First-principles data

LDA run on rhombohedral LuKS2 (space group R-3m, No. 166), under an applied pressure of 0.5 GPa finished: volume = 22.8 Å³ per atom [experiment: LuKS2 (R-3m) at ambient pressure: volume = 24.61 Å³/atom (301 K, diffraction)]
PBE+U run on cubic NiInF3 (space group Pm-3m, No. 221) finished: volume = 14.1 Å³ per atom
PBE run on monoclinic ordered In2S2.5Se0.5 (space group C2, No. 5), under an applied pressure of 2 GPa finished: volume = 22.8 Å³ per atom
MACE-MPA-0 (machine-learned potential) run on BaSrMn2O6 (space group P4/mmm) (remark: not the ground state) finished: volume = 12.4 Å³ per atom
PBE run on orthorhombic RbTl5Cl5Br (space group Pmmm, No. 47), biaxial ε∥ = -2.4%, (001) plane finished: volume = 35.1 Å³ per atom
MACE-MPA-0 (machine-learned potential) run on trigonal MoSi4C5 (space group P3m1, No. 156), +1.5% [0001] uniaxial strain finished: volume = 11.1 Å³ per atom
PBEsol run on trigonal Al2GaAs2P (space group P3m1, No. 156) finished: volume = 22.0 Å³ per atom
PBE run on trigonal SnO2 (space group P3121, No. 152), under an applied pressure of 5 GPa finished: volume = 14.4 Å³ per atom [experiment: SnO2 (P42/mnm) at ambient pressure: volume = 11.91 Å³/atom (diffraction)]